Computed values

Crystal & Space group & System & Theory & Remark & Result & measured \\
\hline
rock-salt cadmium selenide & - & [110], [001] shear strain component = +1.8% & HSEsol & doubtful & calculated energy gap 0.20 eV & unstrained CdSe (hexagonal, P63mc): band gap 1.74 eV \\
Ge2O6PbSr & Fm-3m & - & PBEsol & - & compression modulus 180 GPa & - \\
AsFSr & Cmcm & - & HSE12 & - & calculated energy gap 0.00 eV & - \\
C5H7N11O6 & P-1 & at a pressure of 2 GPa & rVV10 & without LO-TO splitting & maximum zone-center phonon frequency (no LO-TO splitting) 3404 cm-1 & - \\
t-zirconium dioxide & - & [001], [110] shear strain component = +1.5% & rigid-ion Morse (force field) & doubtful & strain-induced change in total energy 0.859 meV per atom; shear component of the stress tensor 1.667 GPa & - \\
Ca3Ge6Sr & Pm & - & r2SCAN-L & doubtful: it includes the strain energy of another functional's geometry & ΔEf -0.37 eV atom⁻¹ & - \\
Ni3Pt3Zn2 & Pmmm & - & mBEEF & - & density of states N(E) averaged over approximately EF ± 0.2 eV 0.537 states/eV per atom; spin polarization near the Fermi level -44.07 %; largest local magnetic moment (spin contribution) 0.829 μ_B & - \\
AlB2-type chromium diboride & - & (0001)-plane biaxial strain: -1.5% & r2SCAN & - & net spin moment 0.67 Bohr magnetons per atom & - \\
ZrS3 (zirconium trisulfide) & P2_1/m & uniaxial [001] strain of -2.25%, laterally clamped & HSE06+D3 & - & calculated lowest direct bandgap 2.062 eV; directional harmonic mean hole mass ⟨1/mh*⟩⁻¹ 0.774 m0; strain-induced change in total energy 1.409 meV per atom; uniaxial stress (+ tensile, − compressive) -0.877 GPa & unstrained ZrS3 (P21/m): hole mass 0.87 m_e (along b, nano-ARPES); unstrained ZrS3 (ZrSe3 type, P21/m): smallest direct gap 2.57 eV (single crystal, E perpendicular to b, optical absorption) \\
ReCoGe & P-62m & - & PET-OMat-S (machine-learned potential) & - & C44 93.07 GPa; VRH Poisson's ratio 0.313; speed of sound (longitudinal, polycrystalline) 5.202 km/s; aggregate shear-wave velocity VS 2.716 km/s; Debye temperature derived from elastic moduli 382.9 K & - \\
LuSF & R-3m & +3.38% shear strain between [0001] and [11-20] & r2SCAN+D3(BJ)-ATM & doubtful & electron band mass 0.54 m0 & - \\
TiRu2MoN4 & P-3m1 & at 6 GPa & r2SCAN & - & density of states N(E) averaged over approximately EF ± 0.2 eV 0.784 states/eV per atom & - \\
Rh8CuNi & P4/mmm & at 16 GPa & SevenNet-0 (machine-learned potential) & - & average volume per atom 13.1 Å3/atom & - \\
PbSe (lead(II) selenide) & Amm2 & constrained to the PbS lattice & r2SCAN & - & density of states N(E) averaged over approximately EF ± 0.2 eV 0.026 states/eV per atom & - \\
USb2 (uranium diantimonide) & P4/nmm & +1% uniaxial deformation along [100] & SevenNet-0 (machine-learned potential) & - & average volume per atom 26.9 Å3/atom & unstrained USb2 (P4/nmm): volume 26.59 Å³/atom (diffraction) \\
C8H5ClN4 & P-1 & at 3 GPa & r2SCAN+D3(BJ) & - & a-axis lattice constant 3.436 Å; cell parameter along the b axis 9.441 Å; cell parameter along the c axis 10.88 Å; crystal density 1.909 g/cm^3; average nearest-neighbor distance 1.215 Å & - \\